Computed values

Formula  Symmetry  Case  experimental value  Method  Result
V7CH3Se14  P3  -  -  r²SCAN+rVV10  cell volume per atom 20.2 Å3/atom
monoclinic CdMgSr$_{2}$As$_{2}$Se  P2/m  -  -  r²SCAN  compression modulus 50 GPa
BaSc2Te4  Cmcm  -  -  an optimally tuned hybrid (PBE-based)  tuned SR EXX fraction 32.3 %; WF spread Ω for the orbital used to tune the hybrid 3.65 Å²
orthorhombic Si$_{3}$P$_{4}$  Pmn2$_{1}$  -  -  LAK  ρ$_{calc}$ 2.48 g cm⁻³; energy relative to the most stable decomposition products 39 meV atom⁻¹
LiZn3InS5  C2  (11-2) surface  -  r²SCAN+rVV10  surface energy per unit area 0.66 J/m2
monoclinic Hf$_{5}$Y$_{4}$N$_{10}$ (20$\bar{3}$) surface  C2/m  -  -  r²SCAN  surface energy per unit area 1.37 J/m2
cubic manganese(II) arsenate  P4$_{3}$32  -  Mn3(AsO4)2 (P21/c): volume = 13.09 Å³/atom (296 K, diffraction)  HSE06  cell volume per atom 11.8 Å3/atom
monoclinic Lu$_{16}$Zr$_{15}$HO$_{55}$B  Pm  -  -  r²SCAN  heat of formation -3.58 eV per atom